Computed values

crystal, space group, case, measured, method, V/N [Å^3/atom]
CoNiCu2, Pmm2, +1% uniaxial strain along [001], -, GGA-PBE, 11.5
TaGe2, I4/mmm, +3% uniaxial strain along [100], unstrained TaGe2 (P6222): volume = 15.79 Å³/atom (diffraction), PET-OMat-S (machine-learned potential), 16.7
ordered Sn0.5Ge0.5, P6_3mc, -, -, optB88-vdW, 29.7
K2NiCrF7, Imma, -, -, PBE+U, 14.9
Ru3Ni, P-6m2, +3% biaxial strain in the (0001) plane, -, GGA-PBEsol, 13.2
PbZn4S4Se, R3m, -, -, MACE-MPA-0 (machine-learned potential), 23.4
PbGeO3, Pm-3m, -1% uniaxial strain along [001], "unstrained PbGeO3 (R-3): volume = 17.08 Å³/atom (293 K, diffraction)", vdW-DF-cx, 11.7
Mg3Hg3S5Se, P3m1, -, -, PET-OMat-S (machine-learned potential), 25.6
ordered Sn0.5Ge0.25Si0.25O2, Pmmm, +0.8% uniaxial strain along [100], -, GGA-PBE, 10.9
VHfTaSe6, P3m1, +3% biaxial strain in the (0001) plane, -, PBE+D3(BJ), 22.3
CdS, P-6m2, -, CdS (F-43m): volume = 24.81 Å³/atom (diffraction), optB88-vdW, 21.4
ZnS, P3m1, -, "ZnS (16-layer polytype, P63mc): volume = 19.78 Å³/atom (diffraction)", GGA-PBE, 20.2
Zn3Sb2, Pn-3m, -, -, PET-OMat-S (machine-learned potential), 26.3
Cs2SnPbI6, P4/m, -, -, GGA-PBEsol, 46.3
ordered SnS0.5Se0.5, Amm2, -1% biaxial strain in the (001) plane, -, rev-vdW-DF2, 25.1
γ-P3N5, -, -, volume = 9.25 Å³/atom (diffraction), GGA-PBEsol, 9.3
Mg2ZnO3, P-3m1, -, -, SevenNet-0 (machine-learned potential), 9.8
ordered In0.625Al0.375N, P1, -, -, PET-OMat-S (machine-learned potential), 13.8
rock-salt HfN, -, at 4 GPa, HfN (Fm-3m) at ambient pressure: volume = 11.53 Å³/atom (diffraction), CHGNet 0.3.0 (machine-learned potential), 11.5
GeSi5, I-4m2, -0.75% biaxial strain in the (001) plane, -, SevenNet-0 (machine-learned potential), 20.7
ordered Hf0.5Zr0.25Ti0.25O2, Pmm2, -2% biaxial strain in the (001) plane, -, GGA-PBE, 19.9
ordered Cd0.25Mg0.5Zn0.25S0.75Se0.25, Cm, -1.2% biaxial strain in the (001) plane, -, DFT-LDA, 22.5
InCd3, Pm-3m, -, -, PET-OMat-S (machine-learned potential), 24.2
AsSbSe3, Pnma, -, -, PBE+D3(BJ), 24.9